eulytine-type bismuth orthogermanate; revPBE+D3; isotropic shear modulus: 42.6 GPa; isotropic Young's modulus: 102 GPa; isotropic Poisson's ratio: 0.194; elastic constant C11: 117 GPa; elastic constant C12: 24.8 GPa; elastic constant C13: 24.8 GPa [experiment: C11 = 115.8 GPa (single crystal, 298 K), C12 = 27 GPa (single crystal, 298 K)]
Lu2O3 [Ia-3]; vdW-DF-cx; isotropic shear modulus: 70.4 GPa; isotropic Young's modulus: 185 GPa; isotropic Poisson's ratio: 0.312; elastic constant C11: 242 GPa; elastic constant C12: 124 GPa; elastic constant C13: 124 GPa [experiment: shear modulus = 69.31 GPa (Mn2O3 type, polycrystal, 293 K, 96% dense, resonance), Young's modulus = 180 GPa (cubic), Poisson's ratio = 0.287 (polycrystal, 95.7% dense, 293 K, sonic resonance)]
orthorhombic beryllium silicon nitride [Pna2₁]; rev-vdW-DF2; isotropic shear modulus: 176 GPa; isotropic Young's modulus: 419 GPa; isotropic Poisson's ratio: 0.189; elastic constant C11: 498 GPa; elastic constant C12: 120 GPa; elastic constant C13: 76.0 GPa
perovskite potassium metatantalate; optB88-vdW; isotropic shear modulus: 127 GPa; isotropic Young's modulus: 313 GPa; isotropic Poisson's ratio: 0.235; elastic constant C11: 436 GPa; elastic constant C12: 77.2 GPa; elastic constant C13: 77.2 GPa [experiment: shear modulus = 124 GPa, Young's modulus = 316 GPa, Poisson's ratio = 0.27, C11 = 431 GPa (cubic, single crystal, 298 K), C12 = 102.7 GPa (cubic perovskite, single crystal, Brillouin scattering)]
L12 Rh₃Zr [Pm-3m]; rev-vdW-DF2; isotropic shear modulus: 118 GPa; isotropic Young's modulus: 302 GPa; isotropic Poisson's ratio: 0.276; elastic constant C11: 336 GPa; elastic constant C12: 170 GPa; elastic constant C13: 170 GPa
alpha-zirconium; vdW-DF2; isotropic shear modulus: 33.0 GPa; isotropic Young's modulus: 88.2 GPa; isotropic Poisson's ratio: 0.336; elastic constant C11: 137 GPa; elastic constant C12: 62.6 GPa; elastic constant C13: 63.3 GPa [experiment: shear modulus = 35 GPa (hcp), Young's modulus = 96.5 GPa (297 K, crystal bar), Poisson's ratio = 0.33 (298 K, crystal bar), C11 = 143.68 GPa (hcp, single crystal, 298 K), C12 = 72.8 GPa (single crystal, ultrasonic), C13 = 65.88 GPa (α (hcp), single crystal, 298 K, adiabatic)]
chalcopyrite zinc tin diphosphide [I-42d]; vdW-DF-cx; isotropic shear modulus: 39.3 GPa; isotropic Young's modulus: 99.6 GPa; isotropic Poisson's ratio: 0.267; elastic constant C11: 105 GPa; elastic constant C12: 54.3 GPa; elastic constant C13: 53.9 GPa
cubic chromium(III) nitride; r²SCAN; isotropic shear modulus: 194 GPa; isotropic Young's modulus: 468 GPa; isotropic Poisson's ratio: 0.209; elastic constant C11: 608 GPa; elastic constant C12: 97.7 GPa; elastic constant C13: 97.7 GPa [experiment: Young's modulus = 400 GPa (B1-NaCl); CrN (Fm-3m): Poisson's ratio = 0.22 (film), C11 = 540 GPa (film, X-ray diffraction strain analysis of a polycrystalline coating)]
chalcopyrite-type zinc germanium diphosphide; LAK; isotropic shear modulus: 53.1 GPa; isotropic Young's modulus: 130 GPa; isotropic Poisson's ratio: 0.222; elastic constant C11: 126 GPa; elastic constant C12: 55.3 GPa; elastic constant C13: 52.7 GPa
B1 lanthanum monosulphide; r2SCANh; isotropic shear modulus: 41.9 GPa; isotropic Young's modulus: 108 GPa; isotropic Poisson's ratio: 0.292; elastic constant C11: 204 GPa; elastic constant C12: 28.2 GPa; elastic constant C13: 28.2 GPa
pentatitanium trisilicide [P6₃/mcm]; vdW-DF3-opt2; isotropic shear modulus: 95.0 GPa; isotropic Young's modulus: 234 GPa; isotropic Poisson's ratio: 0.231; elastic constant C11: 287 GPa; elastic constant C12: 116 GPa; elastic constant C13: 56.9 GPa [experiment: shear modulus = 96 GPa (single crystal, Hill average of elastic constants measured by resonance), Young's modulus = 234 GPa (single crystal, Hill average of elastic constants measured by resonance), Poisson's ratio = 0.22 (hexagonal D88 (Mn5Si3 type), single crystal, derived from measured single-crystal elastic constants), C11 = 285 GPa (hexagonal Ti5Si3, 298 K), C12 = 106 GPa (single crystal, rectangular parallelepiped resonance), C13 = 53.4 GPa (single crystal, rectangular parallelepiped resonance)]
chalcopyrite cadmium germanium diarsenide [I-42d]; PBE0; isotropic shear modulus: 33.1 GPa; isotropic Young's modulus: 84.4 GPa; isotropic Poisson's ratio: 0.276; elastic constant C11: 95.9 GPa; elastic constant C12: 46.7 GPa; elastic constant C13: 49.0 GPa [experiment: shear modulus = 28 GPa, Young's modulus = 74 GPa, Poisson's ratio = 0.315, C11 = 94.5 GPa (chalcopyrite, single crystal, 290 K, ultrasonic wave velocity), C12 = 60.5 GPa (single crystal), C13 = 59.6 GPa (single crystal)]
rocksalt barium monosulfide; r2SCAN+D3; isotropic shear modulus: 26.6 GPa; isotropic Young's modulus: 66.9 GPa; isotropic Poisson's ratio: 0.259; elastic constant C11: 104 GPa; elastic constant C12: 17.1 GPa; elastic constant C13: 17.1 GPa
α-spodumene (AlLiO₆Si₂); optB86b-vdW; isotropic shear modulus: 79.6 GPa; isotropic Young's modulus: 201 GPa; isotropic Poisson's ratio: 0.260; elastic constant C11: 216 GPa; elastic constant C12: 91.7 GPa; elastic constant C13: 101 GPa [experiment: shear modulus = 72 GPa (spodumene, single crystal, 298 K, isotropic aggregate value), Poisson's ratio = 0.26 (spodumene, isotropic Voigt-Reuss-Hill average from single-crystal elastic constants); AlLiO6Si2 (keatite type, P41212): Young's modulus = 118 GPa (ceramic)]
titanium tin carbide MAX phase [P6₃/mmc]; optB86b-vdW; isotropic shear modulus: 97.6 GPa; isotropic Young's modulus: 239 GPa; isotropic Poisson's ratio: 0.224; elastic constant C11: 272 GPa; elastic constant C12: 86.1 GPa; elastic constant C13: 77.7 GPa [experiment: shear modulus = 83.9 GPa, Young's modulus = 207.4 GPa, Poisson's ratio = 0.24]
skutterudite rhodium triarsenide; PBEsol; isotropic shear modulus: 78.7 GPa; isotropic Young's modulus: 197 GPa; isotropic Poisson's ratio: 0.251; elastic constant C11: 246 GPa; elastic constant C12: 74.3 GPa; elastic constant C13: 74.3 GPa
rocksalt tantalum(IV) carbide [Fm-3m]; r2SCAN+D4; isotropic shear modulus: 235 GPa; isotropic Young's modulus: 574 GPa; isotropic Poisson's ratio: 0.222; elastic constant C11: 764 GPa; elastic constant C12: 134 GPa; elastic constant C13: 134 GPa [experiment: shear modulus = 220 GPa (B1, 300 K), Young's modulus = 560 GPa, Poisson's ratio = 0.24 (face centered cubic), C11 = 550 GPa (B1, single crystal, neutron data), C12 = 150 GPa (B1, single crystal, neutron data)]
villiaumite (sodium fluoride); MS2; isotropic shear modulus: 33.6 GPa; isotropic Young's modulus: 82.7 GPa; isotropic Poisson's ratio: 0.232; elastic constant C11: 110 GPa; elastic constant C12: 22.2 GPa; elastic constant C13: 22.2 GPa [experiment: shear modulus = 31 GPa (cubic, polycrystal, 293 K), Young's modulus = 79.01 GPa (single crystal), Poisson's ratio = 0.24 (cubic, polycrystal, 293 K), C11 = 97 GPa (NaCl type, single crystal, 300 K), C12 = 23.8 GPa (NaCl type, single crystal, 300 K)]
rocksalt rubidium chloride [Fm-3m]; revPBE; isotropic shear modulus: 6.52 GPa; isotropic Young's modulus: 16.3 GPa; isotropic Poisson's ratio: 0.253; elastic constant C11: 22.9 GPa; elastic constant C12: 5.1 GPa; elastic constant C13: 5.1 GPa [experiment: shear modulus = 7.63 GPa (rock salt, 295 K, Hill average from single-crystal stiffnesses, ultrasonic pulse), Young's modulus = 19 GPa (polycrystal, 298 K), Poisson's ratio = 0.296 (rock salt, 300 K, Hill average of single-crystal elastic constants, resonance), C11 = 36.5 GPa (rock-salt), C12 = 6.3 GPa (295 K)]
rhombohedral divanadium trioxide; vdW-DF2; isotropic shear modulus: 88.7 GPa; isotropic Young's modulus: 230 GPa; isotropic Poisson's ratio: 0.298; elastic constant C11: 285 GPa; elastic constant C12: 124 GPa; elastic constant C13: 146 GPa [experiment: shear modulus = 81.2 GPa (α-Al2O3 type (trigonal), single crystal, 298 K, Hill average, ultrasonic pulse), Poisson's ratio = 0.294 (α-Al2O3 type (trigonal), single crystal, 298 K, Hill average, ultrasonic pulse), C11 = 216 GPa (trigonal, single crystal, 293 K, ultrasonic), C12 = 71 GPa (trigonal, single crystal, 293 K, ultrasonic), C13 = 148 GPa (trigonal, single crystal, 293 K, ultrasonic)]
zincochromite (zinc chromite); BLYP; isotropic shear modulus: 70.0 GPa; isotropic Young's modulus: 184 GPa; isotropic Poisson's ratio: 0.315; elastic constant C11: 244 GPa; elastic constant C12: 127 GPa; elastic constant C13: 127 GPa
galaxite (manganese(II) aluminate); PBEsol; isotropic shear modulus: 75.6 GPa; isotropic Young's modulus: 200 GPa; isotropic Poisson's ratio: 0.325; elastic constant C11: 269 GPa; elastic constant C12: 153 GPa; elastic constant C13: 153 GPa [experiment: shear modulus = 88.7 GPa (single crystal, Brillouin scattering), C11 = 271.3 GPa (single crystal, Brillouin scattering), C12 = 164.8 GPa (single crystal, Brillouin scattering)]
colquiriite-type lithium strontium hexafluoroaluminate; r²SCAN; isotropic shear modulus: 31.9 GPa; isotropic Young's modulus: 82.4 GPa; isotropic Poisson's ratio: 0.291; elastic constant C11: 106 GPa; elastic constant C12: 40.5 GPa; elastic constant C13: 48.8 GPa [experiment: Young's modulus = 109 GPa (trigonal, 300 K)]
Ce₇Ni₃ [P6₃mc]; revPBE+D3 (remark: it relaxed far from the starting structure); isotropic shear modulus: 17.1 GPa; isotropic Young's modulus: 46.6 GPa; isotropic Poisson's ratio: 0.366; elastic constant C11: 76.4 GPa; elastic constant C12: 47.3 GPa; elastic constant C13: 44.9 GPa